## ZnHg2Te3 (space group I-4m2)
Stillinger-Weber (force field) results
lowest ω_opt(Γ) (< 0 if imaginary): 44.28 1/cm

## D022 Al3Nb (space group I4/mmm)
DFT (PBEsol) results
density: 4.609 g/cc
mean distance to the closest neighbouring atom: 2.704 Å
a-axis lattice constant: 3.823 Å
c lattice constant: 8.569 Å
Nb-site bond length averaged over the 12 nearest neighbours: 2.815 Å
experiment: a = 3.848, c = 8.615 Å (tetragonal); Al3Nb (DO22, I4/mmm): density 4.5 g/cm³ (approximate)

## delta-Al3Pd2
DFT-LDA results
density of electronic states g(E) within roughly 0.2 eV on either side of the Fermi level: 0.227 states/eV per atom

## Cu2AgSn (space group P-6m2)
vdW-DF-cx results
formation energy per atom: 0.18 eV per atom

## SnAuCu (space group I4/mmm)
DFT (PBE) results
formation energy per atom: -0.10 eV per atom

## SrRh2 (space group Fd-3m)
PET-OMAD-S (machine-learned potential) results
remark: without LO-TO splitting
top zone-centre optical mode: 234 1/cm

## T2-Al2MgC2, +1.6% biaxial strain in the (11-20) plane
SCAN results
remark: doubtful
hole conductivity effective mass (directional harmonic mean): 0.601 m_0

## AlAgS2 (space group P3m1), +1.5% uniaxial strain along [0001], other dimensions held
DFT (PBEsol) results
strain energy: 2.350 meV per atom
axial stress under uniaxial loading (tensile positive): 2.830 GPa

## wurtzite ZnO (space group P63mc), +2.25% biaxial strain in the (0001) plane, other dimensions held
PW91 results
hole conductivity effective mass (directional harmonic mean): 0.425 m_0
experiment: unstrained ZnO (P63mc): hole mass 0.59 m_e (overall value)

## rock-salt TiC (space group Fm-3m)
vdW-DF-C09 results
density of electronic states g(E) within roughly 0.2 eV on either side of the Fermi level: 0.148 states/eV per atom

## BN (space group P-6m2)
PET-OMAD-S (machine-learned potential) results
relative energy vs. the sphalerite-type polymorph: 2494 meV per atom

## Rh3LuB (space group Pm-3m)
DFT (PBEsol) results
remark: without LO-TO splitting
top zone-centre optical mode: 567 1/cm

## gamma-TiAl (space group P4/mmm), -3% biaxial strain in the (001) plane
DFT (PBEsol) results
remark: without LO-TO splitting
top zone-centre optical mode: 313 1/cm

## calcite-type ScBO3
PET-OMAD-S (machine-learned potential) results
remark: without LO-TO splitting
top zone-centre optical mode: 1205 1/cm

## calcite-type GaBO3
vdW-DF-cx results
remark: doubtful
hole conductivity effective mass (directional harmonic mean): 1.408 m_0

## Nb2ZrHfN4 (space group P-6m2), on the lattice of HfTaNb2N4
DFT (PBE) results
density of electronic states g(E) within roughly 0.2 eV on either side of the Fermi level: 0.356 states/eV per atom

## HgZnS2 (space group P3m1)
GLLB-SC results
hole conductivity effective mass (directional harmonic mean): 0.339 m_0

## MoHf3N4 (space group P-6m2), on the lattice of Nb3MoN4
DFT (PBE) results
density of electronic states g(E) within roughly 0.2 eV on either side of the Fermi level: 0.513 states/eV per atom

## Rb2PtC2 (space group P-3m1), -1.5% biaxial strain in the (0001) plane
DFT (PBEsol) results
a-axis lattice constant: 5.270 Å
c lattice constant: 5.194 Å
density: 5.184 g/cc
mean distance to the closest neighbouring atom: 2.137 Å
smallest first-neighbour distance of platinum: 1.959 Å
longest Pt bond length in the first coordination shell: 1.959 Å
experiment: unstrained Rb2PtC2 (P-3m1): a = 5.369, c = 5.224 Å (diffraction)

## NbP (space group P-6m2)
DFT (PBEsol) results
mean atomic volume: 15.6 Å³ per atom

## cristobalite-like BPO4, +1% biaxial strain in the (001) plane
DFT (PBEsol) results
average electron effective mass: 0.58 m_0

## Sb2GaP2As (space group I-4m2)
DFT (PBEsol) results
remark: without LO-TO splitting
top zone-centre optical mode: 338 1/cm

## rock salt PbSe (space group Fm-3m), +2.25% biaxial strain in the (001) plane, other dimensions held
DFT (PBEsol) results
calculated smallest valence-to-conduction band gap at the same k-point: 0.304 eV
experiment: unstrained PbSe (rocksalt, Fm-3m): smallest direct gap 0.29 eV (300 K)

## antifluorite Li2Se (space group Fm-3m)
DFT (PBEsol) results
elastic stiffness coefficient c44: 28.35 GPa
Poisson's ratio from the Hill-averaged bulk and shear moduli: 0.195
speed of sound (longitudinal, polycrystalline): 4.921 km/s
v_t (polycrystal): 3.029 km/s
elastic Debye temperature θ_D: 383.0 K